DFT results

compound & space group & theory & remark & magnetic moment per atom [Bohr magnetons per atom] & experimental value \\
\hline
Fe3Al2Si4 & Cmcm & optB88-vdW & - & 0.00 & - \\
hauerite (MnS$_2$) & - & revPBE & in its own antiferromagnetic order & 0.00 & - \\
zirconium germanide (Zr$_5$Ge$_3$) & P6$_3$/mcm & r²SCAN+D3 & - & 0.00 & - \\
Co2 O4 Si1 & Pnma & BEEF-vdW & - & 0.21 & - \\
nickel tungsten oxide (NiWO$_4$) & P2/c & BEEF-vdW & in its own antiferromagnetic order & 0.00 & - \\
intermetallic LaV$_2$Al$_{20}$ & Fd-3m & optB88-vdW & - & 0.00 & - \\
MnNi & P4/mmm & OFR2 & in its own antiferromagnetic order & 0.00 & - \\
Mn1 P1 S3 & C2/m & DFT-LDA & - & 0.00 & - \\
intermetallic YFe$_3$ & R-3m & GGA-PBEsol & - & 1.20 & saturation moment per atom = 1.31 μB \\
GdAlO$_3$ perovskite & Pnma & BLYP & in its own antiferromagnetic order & 0.00 & - \\
Rh2Si & Pnma & GGA-PBEsol & - & 0.00 & - \\
hexagonal Fe$_2$P & - & BLYP & - & 0.99 & saturation moment per atom = 0.98 μB (single crystal, 4.2 K, magnetization along the principal axes) \\
europium boride (EuB$_6$) & Pm-3m & BEEF-vdW & - & 0.98 & saturation moment per atom = 1 μB (cubic hexaboride) \\
ordered scheelite-type Bi$_3$FeMo$_2$O$_{12}$ & - & HSEsol & in its own antiferromagnetic order & 0.00 & - \\
spinel MgCr$_2$O$_4$ & - & AM05 & in its own antiferromagnetic order & 0.00 & - \\
copper oxide (Cu$_4$O$_3$) & I4$_1$/amd & B3LYP & in its own antiferromagnetic order & 0.00 & - \\